When cubic NbTiF6 [Fm-3m] is calculated with r²SCAN (remark: doubtful: a missing or small moment may come from starting with too little spin, or none), the largest spin moment on one atom is 1.141 μB.
We ran LDA on CuCr2Te4 [Fd-3m] (spins up-up-down-down) and found that its largest spin moment on one atom is 2.582 μB and its energy relative to the parallel start is 82.86 meV per Cr atom. In experiments on CuCr2Te4 (spinel, Fd-3m), the ordered moment is 1.982 μB (for Cr, 298 K, B site).
When a 2D sheet of CrAsS4 is calculated with rev-vdW-DF2, the largest spin moment on one atom is 2.053 μB.
When monoclinic ReMo4S9Te [Cm] is calculated with HSE03, the largest spin moment on one atom is 0.582 μB.
We ran HSE on trigonal VCrRbCl6 [P-31c] and found that its largest spin moment on one atom is 2.866 μB.
We ran r²SCAN+rVV10 on CaLa2MnO6 [R-3] and found that its largest spin moment on one atom is 2.626 μB and its orbital moment of the most magnetic element is -0.019 μB.
We ran WC on cubic CoNbSi [F-43m] (on the lattice of MoCoSi) and found that its largest spin moment on one atom is 0.000 μB.
When tetragonal PtMn2Ti [P4/mmm] (spins up-up-down-down) is calculated with GGA-PBEsol, the largest spin moment on one atom is 2.077 μB, the energy relative to the parallel start is 9.865 meV per Mn atom and the density of states within about 0.4 eV of the Fermi level is 1.173 states/eV per atom.
When MnSe [P-3m1] (+2% biaxial strain in the (0001) plane, other dimensions held) is calculated with LDA (VWN), the largest spin moment on one atom is 3.961 μB.
We ran HSE on paramontroseite vanadium dioxide (-0.8% biaxial strain in the (010) plane) and found that its largest spin moment on one atom is 0.812 μB.
When triclinic MnC18N5H16O4 [P-1] (+4.5% uniaxial strain along [001]) is calculated with r²SCAN+rVV10, the largest spin moment on one atom is 3.356 μB.
We ran GGA-PBEsol on rhombohedral CuLi3Cl6 [R3] and found that its largest spin moment on one atom is 0.701 μB.
When cubic CoK2F6 [Fm-3m] is calculated with HSE, the largest spin moment on one atom is 0.999 μB.
When monoclinic MnCu2SiS3Se [Cm] is calculated with LDA, the largest spin moment on one atom is 4.285 μB.
When tetragonal SnFeNa2Se4 [I-4] is calculated with r²SCAN (remark: not the ground state), the largest spin moment on one atom is 3.362 μB.
When rhombohedral FeLa2LiO6 [R-3] (-3% biaxial strain in the (11-20) plane) is calculated with PBEsol+SOC (remark: not the ground state), the largest spin moment on one atom is 2.244 μB and the largest orbital moment on one atom, in size is 0.002 μB.
We ran TM on NiSeO3 [Pnma] (-4.5% biaxial strain in the (001) plane) (remark: not the ground state) and found that its largest spin moment on one atom is 1.650 μB. As measured, unstrained NiSeO3 (Pnma) has an ordered moment of 2.11 μB (for Ni, 2.3 K, neutron powder diffraction).
When tetragonal MnLi2Cl4 [I-42m] is calculated with DD-r²SCANH, the largest spin moment on one atom is 4.576 μB.
We ran r²SCAN+rVV10 on W2MoVTe8 [P3m1] and found that its largest spin moment on one atom is 1.209 μB.
When monoclinic Co2Na2TeO6 is calculated with r²SCAN+rVV10, the largest spin moment on one atom is 2.649 μB. Experimentally, it has an ordered moment of 1.83 μB (for Co, 1.6 K, neutron powder diffraction).
We ran HSE on Ta2WVTe8 [P3m1] (+1.6% biaxial strain in the (0001) plane, other dimensions held) and found that its largest spin moment on one atom is 1.499 μB.
We ran LDA+U on CrGaF6 [R-3] (on the lattice of CrAlF6) and found that its largest spin moment on one atom is 2.774 μB.
We ran GGA-PBEsol on NaCl-type neptunium bismuthide and found that its largest spin moment on one atom is 3.703 μB. In the lab, it shows an ordered moment of 2.48 μB (for Np, neutron diffraction).
When trigonal IrBaSiO6 [P312] is calculated with HSEsol, the largest spin moment on one atom is 1.565 μB.